Computed values

Formula  Symmetry  measured  Theory  V/N [Å^3/atom]
orthorhombic HfRb$_2$S$_3$  Cmc2$_1$  -  PBE  32
monoclinic CeTlNa$_3$O$_5$  C2/m  -  r2SCAN  14
tetragonal TiMnO$_4$  I4$_1$/a  -  r2SCAN+U  10
orthorhombic CaSi$_2$CN$_2$  Cmc2$_1$  -  r2SCAN  11
trigonal V$_2$NaF$_6$  P-31m  -  r2SCAN+rVV10  13
cubic TaNaF$_6$  Fm-3m  -  PBE  19
orthorhombic AuBiOSe  Cmme  -  HSE06+D3  19
triclinic ReNaO$_3$  P-1  -  r2SCAN  13
LaCo2As2  I4/mmm  volume = 17.21 Å³/atom (298 K, diffraction)  PBE  17
hexagonal NbLi$_3$O$_4$  P6$_3$mc  NbLi3O4 (C2/m): volume = 9.48 Å³/atom (300 K, diffraction)  PBEsol  11
hexagonal Be$_2$TaB$_6$  P6$_3$/mmc  -  r2SCAN  8
rhombohedral Bi$_2$O$_3$  R-3c  Bi2O3 (P-421c): volume = 16.88 Å³/atom (diffraction)  r2SCAN+D4  16
cristobalite-type GeO$_2$  P4$_1$2$_1$2  GeO2 (P42/mnm): volume = 9.26 Å³/atom (diffraction)  PBE  16
orthorhombic Pt$_2$ZrHf  Amm2  -  r2SCAN  19
hexagonal SnMgLi  P-62m  -  PBE  22
tetragonal Ta$_3$Ca$_2$NaO$_{10}$  I-4m2  -  r2SCAN+rVV10  14
triclinic Hf$_3$Pb$_2$Rb$_4$O$_7$  P-1  -  r2SCAN  25
Ba3CrO5  I4/mcm  -  r2SCAN  17
tetragonal HgK$_2$O$_2$  I4/mmm  volume = 21.47 Å³/atom (diffraction)  PBE  22
triclinic P$_3$O$_2$Cl$_2$F$_9$  P1  -  r2SCAN+D4  17
tetragonal ScCoSr$_2$AsO$_3$  P4/nmm  -  r2SCAN  16
(C2H3N)2(Br2)  C2/m  -  HSE06+D3  14
hexagonal Be$_3$NiFe$_2$  P6$_3$/mmc  -  PBE  9
orthorhombic Cr$_3$F$_7$  Cmcm  -  r2SCAN+U  15